- MnCr₂O₄ in Pnma: r2SCAN+U calculated bandgap 3.01 eV; vs measured: MnCr2O4 (Fd-3m): band gap = 2.5 eV (single crystal, 10 K, optical conductivity onset from reflectivity)
- CaIr2P2 in P3221: hybrid DFT (HSE06) calculated bandgap 0.72 eV
- HgS₂O₆F₂ in P3̄: hybrid DFT (HSE06) calculated bandgap 4.82 eV
- CaMg₂Zn in P4/nmm: DFT (r2SCAN) calculated bandgap 0.00 eV
- MgIn₂Se₄ in P1̄: hybrid DFT (HSE06) calculated bandgap 1.83 eV
- NaTl₂ScCl₆ in P2₁/c: hybrid DFT (HSE06) calculated bandgap 4.73 eV
- C₁₃H₁₄BrNO in P2₁: r2SCAN+rVV10 calculated bandgap 3.53 eV
- Ba₂CrHfO₆ in I4/mmm: hybrid DFT (HSE06) calculated bandgap 1.77 eV
- Sc₈P₃S₄ in C2/m: DFT (r2SCAN) calculated bandgap 0.00 eV
- ThSiBr in P-3m1: hybrid DFT (HSE06) calculated bandgap 0.00 eV
- C₁₄H₃₄N₄O₄ in P1̄: hybrid DFT (HSE06) calculated bandgap 7.12 eV
- CaLa4Mg5 in P4/mmm: DFT (r2SCAN) calculated bandgap 0.00 eV